Crystal; Space group; Case; experimental value; Functional; Remark; Result
PtS2Se2Zr; C2/m; +0.5% biaxial strain in the (100) plane; -; DFT (LDA); -; volume 20.2 Å^3/atom
Bi2O6PbRu; R32; at 6 GPa; -; DFT-HSE06; -; maximum spin magnetic moment on a single atom 1.498 Bohr magnetons
AsNb3P2; Cm; Cm order with 50% unlike pairs; -; PBE+D2; doubtful: it includes the strain energy of another functional's geometry; E − E(Cm order, 42% unlike pairs) -0.952 meV atom⁻¹
Ca2N3V; C2/c; +2.25% biaxial strain in the (001) plane; unstrained Ca2N3V (C2/c): volume 14.09 Å³/atom (293 K, diffraction); PET-OMAD-S (machine-learned potential); -; volume 14.1 Å^3/atom
AgAuNi2; P2/m; -; -; EAM (force field); -; "shear modulus (VRH average) 37.13 GPa; VRH Young's modulus 102.4 GPa; νH 0.379; longitudinal wave velocity of the polycrystalline aggregate 3.950 km s⁻¹; vt (polycrystal) 1.745 km s⁻¹; elastic Debye temperature θD 241.2 K"
ordered AlP0.25Sb0.5As0.25; Pmm2; at 4 GPa; -; DFT-PBEsol; -; volume 23.9 Å^3/atom
MgO2Sn; P4mm; -; -; DFT-HSE06; -; calculated smallest valence-to-conduction band gap at the same k-point 2.825 eV
MgS2SeZn2; P3m1; +1.5% biaxial strain in the (0001) plane; -; DFT-PBE; -; "lowest Γ-point phonon frequency excluding acoustic modes (imaginary reported as negative) 55.07 1/cm; mean high-frequency relative permittivity 5.674; n∞ (orientational average) 2.382"
ordered Ge1.5Si1.5N4; P-6; +2.4% biaxial strain in the (11-20) plane; -; PET-OMat-S (machine-learned potential); -; "E_strain 15.74 meV atom⁻¹; average of the two in-plane principal stresses (tension taken as positive) 8.744 GPa"
fcc Cu; -; at 10 GPa; Cu (Fm-3m) at ambient pressure: band gap 0 eV (a metal, no gap); DFT (LDA); -; calculated band gap 0.00 eV
ordered Ta0.4Nb0.6P; P-6m2; -; -; PET-MAD-S 1.6 (machine-learned potential); -; volume 15.9 Å^3/atom
SnGe3S2Se2; Pm; +2.4% uniaxial strain along [010], other dimensions held; -; PBEsol0; -; calculated smallest valence-to-conduction band gap at the same k-point 2.130 eV
AlC2V3; P63/mmc; -; -; DFT-r2SCAN; -; formation energy from the elements -0.65 eV/atom
AlCCrSi; R3m; at 6 GPa; -; DFT-PBE; doubtful; lattice constant c 18.51 Å
SC16 GaAs; Pa-3; at 4 GPa; GaAs (cubic, F-43m) at ambient pressure: density 5.3 g/cm³ (single crystal); DFT-PBEsol; -; "lattice constant a 6.810 Å; theoretical density 6.085 g/cm^3; ⟨dNN⟩ 2.409 Å; min. As–1NN distance 2.409 Å; longest center-to-vertex distance in the As coordination polyhedron 2.450 Å; relative volume change -5.086 %"
CGe2Si4Sn; P3m1; P3m1 order with 8% unlike pairs; -; DFT-r2SCAN; -; density of electronic states g(E) within roughly 0.4 eV on either side of the Fermi level 0.156 states/eV per atom
O14P4V2Zn; P-1; -; -; PBEsol+U; -; calculated band gap 1.40 eV
CoHf6Ni3Si6; Cm; -; -; PET-OMat-S (machine-learned potential); -; compression modulus 166 GPa
Ba2O3Zn; C2/c; -; -; revPBE+D3(BJ); doubtful: it includes the strain energy of another functional's geometry; formation energy from the elements -2.23 eV/atom
Al2CaO6Zr; P4/mmm; -; -; SevenNet-0 (machine-learned potential); -; "C44 110.2 GPa; νH 0.261; longitudinal wave velocity of the polycrystalline aggregate 8.699 km s⁻¹; vt (polycrystal) 4.944 km s⁻¹; elastic Debye temperature θD 758.1 K"
Nb5SiC6; P31m; -; -; DFT-PBEsol; -; density of electronic states g(E) within roughly 0.4 eV on either side of the Fermi level 0.370 states/eV per atom
galena (PbS); Fm-3m; -1.2% uniaxial strain along [001]; -; PET-OMat-S (machine-learned potential); -; lowest Γ-point phonon frequency excluding acoustic modes (imaginary reported as negative) 39.86 1/cm
hcp Mg; -; -1.2% biaxial strain in the (11-20) plane; "unstrained Mg (hcp, P63/mmc): a = 3.209, c = 5.21 Å (298 K); unstrained Mg (hex, P63/mmc): density 1.74 g/cm³"; DFT-PBEsol; -; "lattice constant a 3.147 Å; lattice constant c 5.109 Å; theoretical density 1.823 g/cm^3; ⟨dNN⟩ 3.139 Å; min. Mg–1NN distance 3.139 Å; longest center-to-vertex distance in the Mg coordination polyhedron 3.197 Å"
ordered PbZr0.5Ti0.5O3; P4mm; -; -; DFT-PBEsol; -; calculated smallest valence-to-conduction band gap at the same k-point 2.027 eV